[DFT (r2SCAN)] TcReMg2O6 in R3, No. 146: net moment = 0.00 μB/atom
[DFT (r2SCAN)] ULa6O12 in R-3, No. 148: bulk modulus = 127 GPa
[DFT (r2SCAN)] La3YN4 in R-3m: calculated least direct gap = 0.45 eV
[rev-vdW-DF2] Hg3Te2I2 in R32, No. 155: volume = 36.9 Å³/atom; vs experimental value: Hg3Te2I2 (C2/c): volume = 34.77 Å³/atom (diffraction)
[r²SCAN+rVV10] YBiO2I2 in P4mm: volume = 24.1 Å³/atom
[PBE linear response, mean field] NiCo3 in P6_3/mmc, No. 194, transition: Curie: mean-field Curie temperature by linear response = 1993 K
[r²SCAN+rVV10] BeGdCsTe3 in Cmcm, No. 63: net moment = 0.00 μB/atom
[r²SCAN+rVV10] As2PoTe2 in C2/m, No. 12: net moment = 0.00 μB/atom
[DFT (r2SCAN)] CsH4F5 in Fdd2, No. 43: volume = 14.4 Å³/atom
[DFT (r2SCAN)] Li3Ca4Y2Al9 in R-3m: density = 2.61 g/cm³, energy above competing phases = 32 meV/atom, cohesive energy = 3.30 eV/atom, states at Fermi level = 0.53 per eV per atom
[r²SCAN+rVV10] Au3Ag3Sb2S6 in P1, No. 1: density = 7.22 g/cm³, cohesive energy = 3.38 eV/atom
[hybrid DFT (HSE06)] AlMn2NaO6 in C2/m, No. 12: calculated least direct gap = 4.26 eV
[r²SCANh] Mn2SiO4 in Pnma: band gap by r2SCANh = 3.40 eV, excess of the least direct gap over the band gap by r2SCANh = 0.00 eV
[DFT (LDA)] baddeleyite titania: volume = 9.3 Å³/atom; vs experimental value: volume = 8.68 Å³/atom (diffraction)
[r²SCAN+U] beta-V2O5P in I4_1/amd, No. 141: volume = 11.3 Å³/atom
[r²SCAN+D4] LaO(OH) in P63mc: net moment = 0.00 μB/atom
[DFT (PBE)] double perovskite ReMnCa2O6 in P2_1/c, No. 14: net moment = 0.35 μB/atom
[HSEsol] diindium tritelluride in Imm2, No. 44: calculated band gap = 0.90 eV; vs experimental value: In2Te3 (F-43m): band gap = 1.0 eV (298 K)
[a test of r²SCAN+U's magnetic order (no splitting calculated)] AuFe2F3 in I-4m2, No. 119: mean altermagnetic splitting in HSE06 = 0.000 eV
[DFT (PBE)] Mg2Ag in P-62m: energy of formation = -0.17 eV/atom
[DFT (PBE)] SrRbSb in P4/nmm, No. 129: volume = 46.6 Å³/atom
[r²SCAN+rVV10] PtY6I10 in P-1, No. 2: energy of formation = -1.52 eV/atom
[DFT (PBE)] LuSI in Pmmn, No. 59: volume = 37.0 Å³/atom
[DFT (r2SCAN)] T2-MgAl2C2 in P-3m1: density = 2.98 g/cm³, energy above competing phases = -35 meV/atom, cohesive energy = 5.01 eV/atom